Q: What does DFT-PBEsol give for ordered Y₃MgAl₀.₅In₁.₅ (I4mm)?
A: The DOS near E_F (about ±0.4 eV) is 0.691 states/eV per atom, the G_VRH is 31.13 GPa, the Hill-averaged Young's modulus is 79.23 GPa, the elastic stiffness c11 is 118.5 GPa, the elastic stiffness c12 is 5.14 GPa and the elastic stiffness c13 is 49.79 GPa.

Task: estimate the LDA+U result for Ba₂MnTeO₆ (Fm3̄m) (remark: not the ground state).
Answer: maximum spin magnetic moment on a single atom 4.465 μB
Measurements on it find an ordered moment of 4.34 μB (for Mn, 2.1 K, neutron powder diffraction).

Task: estimate the PET-OMAD-S (machine-learned potential) result for Ag₂CdGeTe₄ (I4̄2m).
Answer: bulk modulus K 45 GPa

Q: What does DFT-PBEsol give for LiHgI₃ (C2/m)?
A: The mean electronic dielectric constant ε_∞ is 5.711 and the long-wavelength refractive index n_∞ averaged over polarisation directions is 2.390.

Q: What does DFT (r2SCAN) give for TaMo₅ (P3̄m1)?
A: The a-axis lattice constant is 4.493 Å, the cell length c is 5.481 Å, the crystallographic density D_x is 11.45 g/cm^3 and the average distance from each atom to its closest neighbor is 2.733 Å.

Q: What does rVV10 give for NiCoS2 (P-4m2) (remark: not the ground state)?
A: The elastic stiffness c33 is 24.97 GPa, the elastic stiffness c44 is 10.34 GPa and the maximum spin magnetic moment on a single atom is 0.698 μB.

Q: What does PET-MAD-S 1.6 (machine-learned potential) give for Tl₃BiS₄ (I4/mmm)?
A: The lowest zone-centre optic mode frequency (negative when imaginary) is -115.9 cm-1.

Q: What does DFT (r2SCAN) give for Ca2Au2PSb (P3m1) (at 4 GPa)?
A: The volume per atom is 21.8 Å^3/atom.

Q: What does DFT (LDA) give for K3RbBeP2 (R3m)?
A: The heat of formation is -0.40 eV per atom.

Q: What does HISS give for ZrNbAlC (P6₃mc)?
A: The DOS near E_F (about ±0.2 eV) is 0.267 states/eV per atom.

Q: What does DD-PBE0 give for ordered Ga₀.₂Al₀.₈P (I4̄) (using the GaAl₄As₅ cell parameters)?
A: The calculated band gap is 2.46 eV.

Q: What does vdW-DF3-opt1 give for MgScCu (P-62m)?
A: The DOS near E_F (about ±0.2 eV) is 0.947 states/eV per atom.

Q: What does DFT (LDA) give for AgCuHgSiSe₄ (I4̄) (remark: doubtful: it includes the strain energy of another functional's geometry)?
A: The heat of formation is -0.19 eV per atom.

Q: What does DFT (LDA) give for HfCuGeSi (P4/nmm)?
A: The DOS near E_F (about ±0.2 eV) is 0.397 states/eV per atom.

Task: estimate the MACE-MPA-0 (machine-learned potential) result for Ta₃WMo₂ (P4/mmm) (remark: without LO-TO splitting).
Answer: ω_max(Γ) 227 cm-1

Task: estimate the BLYP result for TaMoRu₃Ir₃ (P6̄m2).
Answer: DOS near E_F (about ±0.2 eV) 0.758 states/eV per atom

Q: What does r2SCAN+rVV10+SOC give for Zn2PSe4 (I-42m)?
A: The volume per atom is 23.2 Å^3/atom.

Q: What does WC give for CaSnTi₂O₆ (Amm2)?
A: The harmonic mean of the directional hole effective masses is 0.978 m₀.

Q: What does SevenNet-l3i5 (machine-learned potential) give for B₄PAs₂Sb (R3m)?
A: The lowest zone-centre optic mode frequency (negative when imaginary) is 79.22 cm-1.

Task: estimate the r2SCAN+D3(BJ) result for InSbS3 (Cmc21).
Answer: largest S–ligand distance in the first coordination shell 2.999 Å

Task: estimate the MS0 result for Sr₂Bi₂O₂Te₃ (C2/m) (remark: doubtful).
Answer: harmonic mean of the directional hole effective masses 0.257 m₀

Q: What does hybrid DFT (HSE06) give for FePt₂Ni (P4/mmm)?
A: The volume per atom is 13.8 Å^3/atom.

Task: estimate the hybrid DFT (HSE06) result for BeCu₂SiTe₄ (I4̄2m).
Answer: calculated lowest direct band-gap energy E_dir 1.097 eV and harmonic mean of the directional hole effective masses 0.248 m₀

Q: What does DFT-PBEsol give for TiPdNiSn (F4̄3m) (remark: without LO-TO splitting)?
A: The ω_max(Γ) is 194 cm-1.

Task: estimate the DFT (r2SCAN) result for Li₃ClI₂ (Imm2) (-0.75% isotropic strain within the (001) plane).
Answer: largest Li–ligand distance in the first coordination shell 2.460 Å and out-of-plane strain normal to (001) 1.121 %

Task: estimate the hybrid DFT (HSE06) result for SrCa₂I₆ (P6̄) (remark: doubtful: it includes the strain energy of another functional's geometry).
Answer: enthalpy of mixing ΔH_mix from the P6̄2m end members SrI₂ and CaI₂ -1.727 meV per atom

Task: estimate the DFT (LDA) result for Ta2Ir (I4/mmm) (on the lattice of Zr2Ir).
Answer: calculated band gap 0.00 eV

Task: estimate the DFT-PBEsol result for Cd3SnS2Te2 (P3m1) (at 6 GPa).
Answer: lowest zone-centre optic mode frequency (negative when imaginary) -36.15 cm-1

Task: estimate the HISS result for Sc₂ZrGaC (P4/mmm) (using the Sc₂TiGaC cell parameters).
Answer: calculated band gap 0.00 eV

Q: What does PET-OMat-S (machine-learned potential) give for ordered EuPd₂As₀.₅P₁.₅ (Amm2)?
A: The volume per atom is 17.9 Å^3/atom.

Task: estimate the DFT (r2SCAN) result for Y₆C₃Se₂S (C2/m) (remark: without LO-TO splitting).
Answer: ω_max(Γ) 462 cm-1

Task: estimate the MACE-MPA-0 (machine-learned potential) result for Cs₂MnCl₅Br (I4mm).
Answer: volume per atom 33.9 Å^3/atom